{"compound": "cinnabar (HgS)", "system": "biaxially strained by +1% in the (0001) plane", "method": "rev-vdW-DF2", "energy difference ΔE with respect to the unstrained lattice [meV/atom]": 0.462, "direction-averaged in-plane stress σ_ip (positive for tension) [GPa]": 0.320}
{"compound": "TaCu₂Al", "space_group": "P4/mmm", "method": "PBEsol", "ΔE_f [eV atom⁻¹]": -0.03}
{"compound": "BN", "space_group": "F-43m", "system": "+1.5% shear strain between [110] and [001]", "method": "LDA", "lowest optical phonon frequency at Γ (imaginary shown as negative) [cm^-1]": 1057}
{"compound": "CsNa₂ScP₂O₈", "space_group": "P3̄m1", "method": "SevenNet-l3i5 (machine-learned potential)", "ΔE_f [eV atom⁻¹]": -2.51}
{"compound": "GaB₂P₃", "space_group": "P3m1", "method": "HSE06", "lowest optical phonon frequency at Γ (imaginary shown as negative) [cm^-1]": 112.9}
{"compound": "VFe₂Ni", "space_group": "R3̄m", "system": "lattice parameters set to MnFe₂Ni values", "method": "PBEsol", "calculated VBM–CBM gap [eV]": 0.00}
{"compound": "Sn₅Pb₃O₁₂", "space_group": "P1", "method": "HSE06", "calculated VBM–CBM gap [eV]": 0.99}
{"compound": "2H-CuAlO₂", "space_group": "P6₃/mmc", "method": "r²SCAN+D3(BJ)-ATM", "low-frequency dielectric constant": 9.0, "measured": "CuAlO2 (R-3m): static permittivity = 5.5 (single crystal, along c, polarized infrared reflectance)"}